Ca4NiPd3Zn2 in C2 by DFT-PBEsol → cell volume per atom 20 A^3/atom
AgC2Cs in P42/mmc by DFT-r2SCAN → cell volume per atom 30 A^3/atom
Co5Ni4 in I4/mmm by MEAM (force field) → cell volume per atom 11 A^3/atom
Fe2GaNi12Sn in I4/mmm by PET-OMat-S (machine-learned potential) → cell volume per atom 12 A^3/atom
C6H8B2Te4 in P-1, at 2 GPa by rVV10 → cell volume per atom 14 A^3/atom
AsHInNa in P63mc by MACE-MPA-0 (machine-learned potential) → cell volume per atom 22 A^3/atom
CsCl-type MnV by DFT-PBEsol → cell volume per atom 11 A^3/atom [expt.: volume = 12.19 Å³/atom (diffraction)]
S3SeZn4 in P-4m2 by DFT-r2SCAN → cell volume per atom 20 A^3/atom
Bi2Sr3 in R-3c by DFT-r2SCAN → cell volume per atom 46 A^3/atom
HfMn2O8Te in Cmmm, spins alternating (001) planes by DFT-r2SCAN → cell volume per atom 11 A^3/atom
FePTe in P21/c by DFT-r2SCAN → cell volume per atom 17 A^3/atom
Cu2Ni in Cmcm by AM05 → cell volume per atom 11 A^3/atom
AlCoGaLa in Cmc21 by vdW-DF-cx → cell volume per atom 18 A^3/atom
Ti2CoAl5 in P4/mmm, at 3 GPa by DFT-PBEsol → cell volume per atom 14 A^3/atom
CrMo4Si3 in I4/mcm by SevenNet-0 (machine-learned potential) → cell volume per atom 14 A^3/atom
LaNd2OSn in P4/mmm, -1% biaxial strain in the (001) plane by DFT-PBEsol → cell volume per atom 23 A^3/atom
BaLa2O4 in Fd-3m by DFT-PBEsol → cell volume per atom 20 A^3/atom
WRu3CoSi5 in P4mm, -2.4% biaxial strain in the (001) plane by HSE12s → cell volume per atom 12 A^3/atom
Au4Mo in C2/m, +2% biaxial strain in the (010) plane by DFT-PBEsol → cell volume per atom 17 A^3/atom
Ba2MgS2Br2 in I4/mmm, +3.6% biaxial strain in the (001) plane by SevenNet-0 (machine-learned potential) → cell volume per atom 32 A^3/atom
CoCu3Ni in Imm2 by DFT-PBEsol → cell volume per atom 11 A^3/atom
In5N4P in I-4m2 by DFT-r2SCAN → cell volume per atom 17 A^3/atom
AuCuSn in I4/mmm, +1% biaxial strain in the (001) plane by HSE12s → cell volume per atom 19 A^3/atom
KRhGeS4 in Imma by WC → cell volume per atom 21 A^3/atom
MoAs in P63/mmc by HSE12s+SOC → cell volume per atom 16 A^3/atom
SnTiSe4 in P-42c, at 4.5 GPa by DFT-PBEsol → cell volume per atom 24 A^3/atom
B4BiAsSb2 in Amm2, -1.6% biaxial strain in the (001) plane by DFT-PBEsol → cell volume per atom 17 A^3/atom
chalcopyrite GeMgP2 by DFT-r2SCAN → cell volume per atom 22 A^3/atom
Al2C6Cl10N2S4 in P-1, at 0.5 GPa by rVV10 → cell volume per atom 21 A^3/atom [expt.: Al2C6Cl10N2S4 (P-1) at ambient pressure: volume = 22.63 Å³/atom (293 K, diffraction)]
Fe4MnTi in F-43m by DFT-PBEsol → cell volume per atom 12 A^3/atom
MnO6Sr2W in P21/c, +0.8% biaxial strain in the (100) plane by DFT-PBEsol (remark: not the ground state) → cell volume per atom 13 A^3/atom [expt.: unstrained MnO6Sr2W (P21/c): volume = 12.92 Å³/atom (diffraction)]
SSiSr3 in Pm-3m by BEEF-vdW → cell volume per atom 36 A^3/atom